## hexagonal Na₃Sb in P6₃/mmc
LDA results
volume per atom: 27.4 A^3/atom
observed: volume = 29.48 Å³/atom (diffraction)

## tetragonal tantalum silicide Ta₂Si (101) in I4/mcm, 3.9 Å thick layer
r2SCAN results
theoretical band gap: 0.00 eV
observed: bulk Ta2Si (I4/mcm): band gap = 0 eV (metallic, no gap)

## alpha-quartz SiO₂, neutral vacant silicon site, 27-atom supercell
LDA results
remark: doubtful
net spin magnetisation per cell: 4 μ_B

## M'-YTaO₄ in P2/c, neutral vacant yttrium site, 24-atom supercell
PBEsol results
net spin magnetisation per cell: 3.001 μ_B
maximum local spin moment: 0.462 μ_B

## orthorhombic CdHgMgZnSe₄ in Aem2
PBE results
theoretical band gap: 0.63 eV

## orthorhombic Nb₆AsP₅ (010) in Imm2, 15.1 Å thick layer
PBEsol results
⟨dNN⟩: 2.493 Å
slab thickness between the outermost nuclei: 13.38 Å
shortest interatomic distance d_min: 2.428 Å

## monoclinic Si₂GeN₄ in P2₁/m
PBEsol results
average bond length from Si to its 4 closest atoms: 1.743 Å
average bond length from Ge to its 4 closest atoms: 1.831 Å

## WZ InP (10-10), 10.7 Å thick layer
PBE results
remark: doubtful: it includes the strain energy of another functional's geometry
surface energy: 0.53 J m⁻²
observed: InP (F-43m): surface energy = 0.86 J/m² ((110) face, fracture surface energy)

## monoclinic In₆Ga₂Te₃Se₅ in Pm
LDA results
volume per atom: 29.3 A^3/atom

## triclinic gallium aluminum arsenide Ga₂AlAs₃ in P1
PBEsol results
lattice parameter a: 4.024 Å
lattice parameter b: 6.969 Å
lattice parameter c: 10.63 Å

## triclinic Al₈C₃Si₃ in P-1, neutral vacant aluminum site (site 1 of 4), 28-atom supercell
PBEsol results
electronic density of states near the Fermi level (within about 0.4 eV): 0.217 states/eV per atom

## trigonal bismuth selenide Bi₂Se in P-3m1, neutral vacant bismuth site (site 2 of 4), 36-atom host supercell, Se-rich regime
LDA results
defect formation enthalpy ΔHf: 1.72 eV